First-principles data

DFT (PBEsol) predicts that fluorite-type cobalt disilicide (space group Fm-3m) (-3% uniaxial strain along [111], other dimensions held) (remark: doubtful) has an E_strained − E_unstrained of 12.74 meV per atom.

DFT (PBE) predicts that rock-salt yttrium monotelluride (space group Fm-3m) has a mean density of states in a window of roughly ±0.2 eV centred on EF of 0.605 states/eV per atom, an average electron speed at the Fermi level of 7.558 10⁵ m/s, a GH of 21.88 GPa, a polycrystalline Young's modulus (Hill) of 58.78 GPa, an elastic tensor component C11 of 156.0 GPa and an elastic tensor component C12 of 15.61 GPa.

PBE0@PBE gives Bi2OSeCl2 (space group P-4m2) (on the lattice of Bi2OSCl2) a calculated band gap Eg of 2.5 eV.

MACE-MPA-0 (machine-learned potential) gives lead indium niobate (Pb2InNbO6) (space group Amm2) a wavenumber of the lowest-lying optical phonon at the Brillouin zone centre (negative if imaginary) of 44.85 cm^-1.

As measured, unstrained CoFe (Pm-3m) has a volume of 11.66 Å³/atom (diffraction). EAM (force field) gives CoFe (space group Amm2) (-1.2% biaxial strain in the (100) plane) a V/N of 11 A^3/atom.

PET-OMat-S (machine-learned potential) predicts that HfVSi2 (space group R-3m) (remark: without LO-TO splitting) has a maximum zone-center phonon frequency (no LO-TO splitting) of 388 cm^-1.

LDA+U gives BaFe2NbO6 (space group R3) a largest single-site spin moment (m_max) of 4.043 Bohr magnetons.

DFT (PBEsol) predicts that Pb3ZrHfSnO9 (space group Pm) (+0.5% uniaxial strain along [100]) has a reciprocal of the direction-averaged inverse hole effective mass of 0.761 m_e, an E_strained − E_unstrained of 0.118 meV per atom and a uniaxial stress σ (positive in tension) of 0.769 GPa.

DFT (PBEsol) gives a 2D sheet of tin selenide (SnSe) a cell length a of 4.230 Å, a length of lattice vector b of 4.239 Å, a ⟨dNN⟩ of 2.685 Å and a vertical distance between the top and bottom atoms of 2.711 Å.

WC gives Lu4AlNbO10 (space group Cc) (+4.5% biaxial strain in the (001) plane) a calculated Eg (direct) of 3.666 eV.

DFT (r2SCAN) gives ordered Ga0.5Al0.5 (space group C2/m) (+3% biaxial strain in the (001) plane) a cell length a of 9.909 Å, a length of lattice vector b of 3.011 Å, a length of lattice vector c of 4.667 Å, a density of 4.703 g cm⁻³, a ⟨dNN⟩ of 2.767 Å and a shortest Al nearest-neighbour distance of 2.767 Å.

revTPSS gives TiSiO4 (space group P2) (+1.2% biaxial strain in the (001) plane) (remark: doubtful) a reciprocal of the direction-averaged inverse hole effective mass of 2.056 m_e.

DFT (PBE) predicts that hafnium germanate (HfGeO4) (space group P-4m2) (at 8 GPa) (remark: doubtful) has a reciprocal of the direction-averaged inverse hole effective mass of 1.613 m_e.

DFT (PBEsol) predicts that FeCoNi (space group P3m1) (-1.5% uniaxial strain along [0001]) has a V/N of 11 A^3/atom.

LAK predicts that WTaSe2Te2 (space group P-6m2) has a mean density of states in a window of roughly ±0.2 eV centred on EF of 0.609 states/eV per atom.

DFT (PBE) predicts that B2 CuZr (remark: doubtful) has a total magnetic moment per atom of 0.2 Bohr magnetons per atom.

Experimentally, GaAs (F-43m) has a bulk modulus of 75 GPa (cubic). DFT (PBE) predicts that zinc-blende gallium arsenide (space group F-43m) has an incompressibility of 63 GPa.

When Ca3Hg2 (P4/mbm) is measured, the formation enthalpy is -239 kJ/mol (298 K, Knudsen effusion mass spectrometry). SevenNet-l3i5 (machine-learned potential) gives Ca3Hg2 (space group P4/mbm) a formation enthalpy of -0.5 eV per atom.

As measured, unstrained AlN (P63mc) has a volume of 10.43 Å³/atom (diffraction). DFT (r2SCAN) gives AlN (space group Fm-3m) (-1.5% biaxial strain in the (110) plane) a V/N of 8 A^3/atom.

DFT (r2SCAN) predicts that a sheet of Sb2Se2Te (+2.25% uniaxial strain in its plane, at right angles to a shortest lattice vector, other dimensions held) has a ⟨dNN⟩ of 2.881 Å, a vertical distance between the top and bottom atoms of 7.056 Å, a shortest Sb nearest-neighbour distance of 2.811 Å and a largest Sb–ligand distance in the first coordination shell of 3.170 Å.

In experiments on Au (Fm-3m), the volume is 16.88 Å³/atom (293 K, diffraction). DFT (PBE) predicts that Au (space group Fm-3m) has a V/N of 18 A^3/atom.

As measured, Zr0.5Ti0.5Se2 (P2/m) has a volume of 23.13 Å³/atom (diffraction). DFT (PBEsol) gives ordered Zr0.5Ti0.5Se2 (space group P-4m2) a V/N of 22 A^3/atom.

revPBE+D3(BJ) gives Ga3PAs2 (space group I-4m2) (on the lattice of In3PAs2) a calculated band gap Eg of 0.0 eV.

SevenNet-l3i5 (machine-learned potential) predicts that SnSi2Ge3 (space group I-4m2) has a V/N of 24 A^3/atom.